| Formula | Space group | Case | Theory | Result | lab value |
|---|---|---|---|---|---|
| rock salt InTe | - | - | DFT (PBE) | density ρ 6.47 g/cc; energy relative to the most stable decomposition products 51 meV atom⁻¹; E_coh 2.66 eV atom⁻¹; density of states at the Fermi level 0.49 per eV per atom | InTe (I4/mcm): density = 6.29 g/cm³ (298 K) |
| Rh2InSn2 | #164 | - | a learned potential, on a structure that the potential relaxed and DFT didn't | V_MLIP (MLIP-relaxed geometry, not DFT-relaxed) 18.90 Å³ per atom; MLFF formation energy E_form of the MLFF-optimised structure without DFT re-optimisation -0.493 eV atom⁻¹; MLIP energy above competing phases (MLIP-relaxed structure, no DFT relaxation) 8 meV atom⁻¹ | - |
| H3CO–Si(CH2)(O)–O–Si–CCH dimers at +2% strain | - | - | DFT (PBE) | strain and steric energy 1.35 eV per dimer | - |
| In3SnI5 | P-3m1 | - | r²SCAN+rVV10 | density ρ 4.90 g/cc; energy relative to the most stable decomposition products 94 meV atom⁻¹; E_coh 2.50 eV atom⁻¹ | - |
| KZnSb | #194 | - | DFT (PBE) | theoretical Eg 0.43 eV | - |
| MgNb4Sn2Si | #140 | - | DFT (r2SCAN) | total magnetic moment per atom 0.00 Bohr magnetons per atom | - |
| Li3Ba4RhP2 | #160 | - | DFT (r2SCAN) | theoretical Eg 0.00 eV | - |
| Cu2RhIrO4 | #166 | - | DFT (r2SCAN) | heat of formation -0.68 eV atom⁻¹ | - |
| Ba2Pt | #166 | - | r²SCAN+rVV10 | average volume per atom 44.4 Å³ per atom | - |
| NdCuO2 | #194 | face: (1 0 4) | a learned potential, on slabs that it relaxed and DFT didn't | average surface energy of the equilibrium crystal shape from slabs relaxed with a machine-learned potential rather than DFT 0.95 J m-2; area fraction of the dominant facet family in the Wulff shape (MLIP-relaxed slabs, no DFT relaxation) 75 %; equilibrium crystal shape (ECS) flatness (slabs relaxed by ML potential, not DFT) 1; elongation of the equilibrium crystal shape from slabs relaxed with a machine-learned potential rather than DFT 1.82; equilibrium morphology sphericity (slabs optimised by ML potential, not by DFT) 0.83; Wulff area fraction of {104} from slabs relaxed with a machine-learned potential and not with DFT 2 % | - |
| SrAu | Cmcm | - | DFT (PBE) | average volume per atom 30.2 Å³ per atom | SrAu (P21/m): volume = 29.10 Å³/atom (diffraction) |
| LaPtP | I41md | (112) surface | r²SCAN+rVV10 | E_surf 1.21 J m-2 | - |